Calculated properties

[DFT-r2SCAN] IrFeV2 (Pccm): calculated VBM–CBM gap = 0.0 eV
[DFT-HSE06] Ta2HfSiB2O12 (I4_1md): calculated VBM–CBM gap = 5.1 eV
[DFT-r2SCAN] Cu4Si3 (P2_1/m): calculated VBM–CBM gap = 0.0 eV
[DFT-r2SCAN] CaAlSn5 (P3): calculated VBM–CBM gap = 0.0 eV
[DFT-r2SCAN] Sc2SrSiO6 (P-1): calculated VBM–CBM gap = 4.7 eV
[r²SCAN+rVV10] Bi4Sn2AuNi (Aea2): calculated VBM–CBM gap = 0.0 eV
[r²SCAN+rVV10] GaCoSb2 (Pm): calculated VBM–CBM gap = 0.0 eV
[DFT-HSE06] SrPt3Se4 (Pm-3n): calculated VBM–CBM gap = 0.0 eV
[DFT-r2SCAN] La2Fe3CoGe4 (C222): calculated VBM–CBM gap = 0.0 eV
[r²SCAN+rVV10] Ge3SiTe5 (P31m): calculated VBM–CBM gap = 0.0 eV
[DD-r²SCANH with spin-orbit coupling] ilmenite-type CaPbO3 (R-3): calculated VBM–CBM gap = 3.6 eV
[DFT-r2SCAN] GaPtSi2 (Cmcm): calculated VBM–CBM gap = 0.0 eV
[DFT-HSE06] LiMgRhH6 (F-43m): calculated VBM–CBM gap = 3.8 eV
[DFT-r2SCAN] Al5Ga3Fe2 (P4/nmm): calculated VBM–CBM gap = 0.0 eV
[r²SCAN+rVV10] LaAsSe (Pnma): calculated VBM–CBM gap = 0.0 eV
[DFT-HSE06] OsMg2TlO6 (R3): calculated VBM–CBM gap = 1.9 eV
[DFT-HSE06] KLiNb2O4 (P-3m1): calculated VBM–CBM gap = 2.3 eV
[DFT-HSE06] Zn3V2O8 (trizinc divanadate) (Cmce): calculated VBM–CBM gap = 4.3 eV [experiment: band gap = 2.96 eV (powder, UV-vis absorption edge with integrating sphere)]
[DFT-HSE06] Cl2OF6 (P2_12_12_1): calculated VBM–CBM gap = 5.0 eV
[r²SCAN+rVV10] GaSb3O6 (P21): calculated VBM–CBM gap = 2.6 eV
[DFT-HSE06] Y5Sb3O14 (Pm): calculated VBM–CBM gap = 3.8 eV
[DFT-r2SCAN] Tc2TaO9 (P-3m1): calculated VBM–CBM gap = 0.0 eV
[DFT-r2SCAN] W3Nb6Sr2Na2Te3O36 (P-3m1): calculated VBM–CBM gap = 2.1 eV
[DFT-HSE06] CoF3 (C2/c): calculated VBM–CBM gap = 4.1 eV